Calculated properties

Ag4Au5In (#123) / r2SCAN meta-GGA / volume: 18.1 Å³ per atom
Mg2CdSb2 (#156) / r2SCAN+rVV10 / volume: 26.1 Å³ per atom
LaCuSn (#194) / r2SCAN meta-GGA / volume: 25.2 Å³ per atom
K2DyBiTe4 (#10) / r2SCAN+rVV10 / volume: 35.6 Å³ per atom
Mg2Au2Zn (#71) / r2SCAN meta-GGA / volume: 18.5 Å³ per atom
Rb5KTe3 (#15) / r2SCAN+rVV10 / volume: 49.7 Å³ per atom
Sr6PtSb2 (#189) / r2SCAN+rVV10 / volume: 34.8 Å³ per atom
C10H6N8 (#14) / r2SCAN+rVV10 / volume: 9.8 Å³ per atom; vs expt.: volume = 10.29 Å³/atom (150 K, diffraction)
La3Ni3Ge2 (Cmcm) / r2SCAN meta-GGA / volume: 22.2 Å³ per atom
YSc (#51) / r2SCAN meta-GGA / volume: 29.2 Å³ per atom
In2Sb (#164) / r2SCAN+rVV10 / volume: 28.5 Å³ per atom
TlCoFe2Br8 (#1) / r2SCAN+U+rVV10 / volume: 30.2 Å³ per atom
KBe4P3 (#123) / r2SCAN meta-GGA / volume: 15.7 Å³ per atom
RbCaP3O9 (#188) / r2SCAN meta-GGA / volume: 15.6 Å³ per atom
LuNiAl2 (Cmcm) / r2SCAN meta-GGA / volume: 16.7 Å³ per atom
Ta2V4C3P3 (#15) / r2SCAN meta-GGA / volume: 11.9 Å³ per atom